We ran GW (G0W0@PBE) on HfSSe (space group P3m1) (-0.75% uniaxial strain along [1-100]) and found that its calculated minimum vertical band gap is 2.339 eV.

When a 2D form of SnGeO$_{4}$ (+1.6% uniaxial strain along a shortest lattice vector, other dimensions held) is calculated with DFT-HSE06, the E$_{vac}$ − E$_{CBM}$ is 5.16 eV.

When Ni$_{2}$Cu$_{3}$ (space group I4/mmm) (+1% uniaxial strain along [110]) is calculated with PET-OMAD-S (machine-learned potential), the atomic volume is 10.9 Å3/atom.

When Tl$_{2}$VI$_{6}$O$_{18}$ (space group P-1) is calculated with PBE+U, the largest local spin magnetic moment μ$_{spin}$ is 1.020 μ_B.

We ran EAM (force field) on W$_{6}$CoCu (space group Pm-3) and found that its atomic volume is 15.7 Å3/atom.

When AlBN$_{2}$ (space group P3m1) (at 4 GPa) is calculated with DFT-PBEsol, the unit-cell parameter a is 2.835 Å, the c-axis lattice parameter is 4.647 Å, the density is 3.379 g/cm^3 and the mean nearest-neighbour distance is 1.634 Å.

When YLuSi2O7 (space group C2/m) (-1.5% biaxial strain in the (100) plane, other dimensions held) is calculated with r2SCAN+rVV10, the calculated minimum vertical band gap is 5.378 eV.

When Mn2BiBr (space group P3m1) is calculated with DFT-PBE, the atomic volume is 25.0 Å3/atom.

When MgZn$_{3}$S$_{4}$ (space group P3m1) (+0.75% biaxial strain in the (0001) plane) is calculated with DFT-HSE06, the calculated minimum vertical band gap is 3.557 eV. Measurements on Zn0.75Mg0.25S (alloy, P63mc) find a band gap of 3.95 eV (film, 300 K, optical transmission).

We ran GFN1-xTB (tight binding) on PdNi$_{7}$Si$_{8}$ (space group Cm) (-1% biaxial strain in the (001) plane) (remark: doubtful: it relaxed to a cell whose proportions differ from the given one's by over 8%) and found that its strain-induced change in total energy is 1.204 meV/atom and its mean in-plane stress (negative in compression) is -1.341 GPa.

When WSe3 (space group P4/ncc) is calculated with DFT-PBEsol, the density is 6.131 g/cm^3, the mean nearest-neighbour distance is 2.345 Å, the unit-cell parameter a is 6.169 Å, the c-axis lattice parameter is 11.98 Å and the avg. 1NN shell distance (Se site) is 2.406 Å.

We ran DFT-PBEsol on Ru2Ir5Co5 (space group P3m1) (+1% biaxial strain in the (10-10) plane) and found that its c-axis lattice parameter is 24.96 Å, its density is 15.80 g/cm^3, its mean nearest-neighbour distance is 2.540 Å, its smallest first-neighbour distance of cobalt is 2.448 Å, its largest Co–ligand distance in the first coordination shell is 2.684 Å and its out-of-plane strain ε$_{⊥}$ for the (10-10) orientation is -0.637 %.

We ran DFT-PBEsol on MgLu$_{2}$S$_{4}$ thiospinel and found that its unit-cell parameter a is 10.86 Å, its density is 5.212 g/cm^3, its mean nearest-neighbour distance is 2.518 Å, its smallest first-neighbour distance of magnesium is 2.465 Å and its largest Mg–ligand distance in the first coordination shell is 2.465 Å. Experimentally, it has a = 10.949 Å (diffraction).

We ran DFT-r2SCAN on Rh$_{5}$B$_{4}$ (space group P6$_{3}$/mmc) (at 5 GPa) and found that its volume change is -1.779 %.

We ran DFT-PBEsol on Ca2SbPO6 (space group Fm-3m) (at 4 GPa) and found that its calculated minimum vertical band gap is 3.131 eV.

When half-Heusler ZrCoBi (+1.5% uniaxial strain along [110]) is calculated with DFT-PBEsol, the lowest zone-centre optic mode frequency (negative when imaginary) is 174.4 cm-1, the mean clamped-ion dielectric constant is 20.25 and the orientationally averaged refractive index in the long-wavelength limit is 4.500.